With GGA-PBE, we obtain for an atomically thin sheet of VAsBr (remark: doubtful: the smearing may have much effect on the result) a largest on-site spin moment of 0.670 μB. With PBE+U, we obtain for Cs3Cr2O2F7 (C2/c) a largest on-site spin moment of 2.170 μB. With r2SCAN+D3(BJ), we obtain for H12CuSnN2O6 (P-1) (+3% biaxial strain in the (100) plane) a largest on-site spin moment of 0.640 μB, a total energy per atom referenced to zero strain of 2.945 meV per atom and a mean in-plane stress (negative in compression) of 2.477 GPa. Calculations on Zn2NiO3 (zinc nickel oxide) (P-3m1) (-3% biaxial strain in the (0001) plane) with DFT-LDA yield a largest on-site spin moment of 1.475 μB. Calculations on Ba3MnVO7 (barium manganese vanadium oxide) (I4mm) with PBE+U yield a largest on-site spin moment of 3.630 μB. With SCAN, we obtain for Ni2P2S3Se3 (R3) a largest on-site spin moment of 1.380 μB. With r²SCAN, we obtain for Cd2TiMnO6 (P4/mmm) a largest on-site spin moment of 2.766 μB. Experimentally, SrMn2As2 (trigonal CaAl2Si2-type, P-3m1) has an ordered moment of 3.6 μB (for Mn, neutron diffraction). Calculations on SrMn2As2 (strontium manganese arsenide) (P-3m1) (spins ferromagnetic) with HSE03 yield a largest on-site spin moment of 4.114 μB. With HSEsol, we obtain for DyTlSeTe (R3m) a largest on-site spin moment of 4.767 μB. Calculations on FeAlN2O8 (C2) with GGA-PBE yield a largest on-site spin moment of 3.597 μB. In the lab, ScCrO3 (Pnma) at ambient pressure shows an ordered moment of 2.7 μB (for Cr, 1.5 K, neutron powder diffraction). With GGA-PBE, we obtain for ScCrO3 (P4mm) (at 3 GPa) a largest on-site spin moment of 2.856 μB. Calculations on CrFeO3 (chromium iron oxide) (R32) (+0.75% biaxial strain in the (11-20) plane) with PW91 yield a largest on-site spin moment of 3.800 μB.